First-principles data

rhombohedral ordered Sn0.6Ge0.2Si0.2 (R3m)
functional: PET-MAD-S 1.6 (machine-learned potential)
mean atomic volume: 29.6 Å3/atom

SrCaPd4As4 (C2/m)
functional: PBE
mean atomic volume: 20.3 Å3/atom

cubic ZrPtSi (F-43m), (001) in-plane biaxial strain of -1.5%, no out-of-plane cell relaxation
functional: PET-MAD-S 1.6+D3(BJ) (machine-learned potential)
softest optical mode frequency at q = 0 (negative if unstable): 234.1 cm-1

orthorhombic VNbO4 (Cmmm)
functional: PBE
density of electronic states g(E) within roughly 0.2 eV on either side of the Fermi level: 0.560 states/eV per atom
near-EF spin polarization: 83.92 %
maximum spin magnetic moment on a single atom: 1.296 Bohr magnetons

tetragonal LaAlO3 (I4/mcm)
functional: SevenNet-l3i5 (machine-learned potential)
mean atomic volume: 11.1 Å3/atom
experimental value: LaAlO3 (Pm-3m): volume 11.08 Å³/atom (diffraction)

hexagonal TaSiC2 (P63mc)
functional: MACE-MPA-0 (machine-learned potential)
mean atomic volume: 12.3 Å3/atom

W3MoS8 (P-6m2), -0.5% uniaxial strain along [1-100]
functional: GFN1-xTB (tight binding)
energy relative to the unstrained structure: 0.242 meV atom⁻¹
uniaxial stress σ (positive in tension): -0.923 GPa

SiC (P-6m2)
functional: RPBE+D3
density of electronic states g(E) within roughly 0.2 eV on either side of the Fermi level: 0.283 states/eV per atom
average Fermi velocity: 10.95 10⁵ m/s

rutile ZnF2
functional: HSE06@PBE
computed VBM–CBM gap: 6.06 eV
experimental value: band gap 7.0 eV

rhombohedral Ga7P4As2Sb (R3m), ε_[0001] = -0.75%, uniaxial
functional: PBE
mean atomic volume: 22.8 Å3/atom

tetragonal LiF (I4/mmm)
functional: HSE06@PBE
computed VBM–CBM gap: 9.60 eV
experimental value: LiF (Fm-3m): band gap 13.6 eV (direct, at zone centre)

GaSb3Te6, nanosheet
functional: HSE06
remark: doubtful: the step to a band edge, which was taken from another method's bands, may not hold here
E_vac − E_VBM: 5.20 eV

rock-salt SnAs (Fm-3m)
functional: r2SCAN
density of electronic states g(E) within roughly 0.2 eV on either side of the Fermi level: 0.308 states/eV per atom
average Fermi velocity: 15.08 10⁵ m/s

Ni3Zn3Ge2 (Pm), +1.5% biaxial strain in the (001) plane
functional: PBEsol
longest Ni–X distance (X = first-shell neighbor): 2.752 Å
lattice strain Δd/d0 of the (001) planes: -1.722 %

V2ReRu (Fm-3m)
functional: PET-OMat-S (machine-learned potential)
softest optical mode frequency at q = 0 (negative if unstable): 146.5 cm-1

tetragonal CuSn2ZnO4 (P4mm), at a pressure of 2 GPa
functional: rVV10
density of electronic states g(E) within roughly 0.2 eV on either side of the Fermi level: 0.237 states/eV per atom

trigonal InGa2SbAs2 (P3m1)
functional: r2SCAN
mean atomic volume: 26.7 Å3/atom

monoclinic CdHgV2O7 (C2)
functional: LDA
mean atomic volume: 13.6 Å3/atom

cubic Ni3Pd (Fm-3m)
functional: PBE
mean atomic volume: 12.2 Å3/atom

tetragonal InLiO (P4/mmm)
functional: LDA
density of electronic states g(E) within roughly 0.2 eV on either side of the Fermi level: 0.149 states/eV per atom

rhombohedral TaNbCN (R3m), (10-10) in-plane biaxial strain of +2%, no out-of-plane cell relaxation
functional: PET-OMat-S (machine-learned potential)
energy relative to the unstrained structure: 17.61 meV atom⁻¹
mean in-plane stress σ∥ (positive = tensile): 11.85 GPa

orthorhombic VCoSi (Pnma), (001) biaxial strain, ε = +1%
functional: PBE
longest Co–X distance (X = first-shell neighbor): 2.292 Å
lattice strain Δd/d0 of the (001) planes: -0.736 %

Eu3Pd12Ag8P6 (Fm-3m)
functional: PBE+U
formation energy per atom: -0.35 eV per atom

GeGa2Te4, nanosheet
functional: PBEsol
remark: doubtful
electron work function: 4.84 eV